First-principles data

We ran r2SCAN on BaPdTl [C2/m] and found that its mass per unit volume is 8.61 g/cm³, its decomposition energy (negative if stable) is 31 meV/atom, its cohesive energy per atom is 3.29 eV per atom and its electronic DOS g(E_F) is 0.62 per eV per atom.
When strontium-doped CuScO₂ with a dopant concentration of 10^20.7 cm⁻³, annealed at 400 °C after growth at 1100 °C, an anion share of 1, a copper share of 0.5 and a hydrogen partial pressure of 10^−2 bar is calculated with HSE06 with PBEsol spin-orbit and vibrational shifts (remark: hydrogen from H2 or its compound with the anion, whichever gives it the lower chemical potential), the acceptor depth is 0.256 eV.
When Bi2MnO6 [P-31c] is calculated with r²SCAN+U, the volume per atom is 13.3 Å³ per atom.
When the ThOsSi (101) surface [Pnma] is calculated with PET-MAD, the ΔE_ads of undissociated N₂ (relaxed and computed with an ML potential) is -1.15 eV.
When ReMn₂Os₅ [Amm2] is calculated with r2SCAN, the mass per unit volume is 18.96 g/cm³, the cohesive energy per atom is 6.80 eV per atom and the electronic DOS g(E_F) is 0.86 per eV per atom.
We ran HSE06 on BaSbO2Cl [Cmcm] and found that its calculated VBM–CBM gap is 3.98 eV.
When AcSBr [P6₃mc] is calculated with r²SCAN+rVV10, the mass per unit volume is 5.78 g/cm³ and the cohesive energy per atom is 5.25 eV per atom.
When BiSeI (SbSI type, Pnma) is measured, the band gap is 1.32 eV. When bismuth selenoiodide [P3m1] is calculated with HSE06, the calculated VBM–CBM gap is 1.68 eV.
We ran r2SCAN on Be₄WO₇ [P6₃mc] and found that its magnetic moment is 0.00 μB per atom.
We ran VASP (PBEsol) on CuInSe2, doped with 10^20.7 cm⁻³ Zn, grown at 650 °C with anion share 1 and copper share 1 (remark: a lower limit) and found that its log10 concentration at the solubility limit (at./cm³) is 21.50.
When Si: the Si(001) surface with 1 B, 1 Cl and 2 H added, structure 42769b is calculated with our DFT code (PBEsol), the energy relative to the starting structure is -0.56 eV.
We ran r2SCAN on RbGaH₂ [Cmcm] and found that its formation energy from the elements is -0.30 eV per atom.
Experiment gives ZrFe2 (Fd-3m) an ordered moment of 1.56 μB (MgCu2 type, for Fe) and a net moment of 1.05 μB/atom (at 4.2 K). We ran r2SCAN on C15 ZrFe2 [Fd-3m] and found that its highest magnetic moment on any atom is 2.51 Bohr magnetons, its magnetisation μ_0M is 0.93 T, its unsigned degree of spin polarisation at E_F is 11 % and its energy by which FM order is favored over the best competing order is 101 meV per magnetic atom.
We ran r²SCAN+rVV10 on Hf₂ReAl [Fm3̄m] and found that its volume per atom is 17.9 Å³ per atom.
We ran r2SCAN on FeSnSb [Fmmm] and found that its highest magnetic moment on any atom is 2.70 Bohr magnetons, its magnetisation μ_0M is 0.47 T, its unsigned degree of spin polarisation at E_F is 20 % and its energy by which FM order is favored over the best competing order is 39 meV per magnetic atom.
We ran r2SCAN on Th₂UPt₇ [I4/mmm] and found that its formation energy from the elements is -1.14 eV per atom.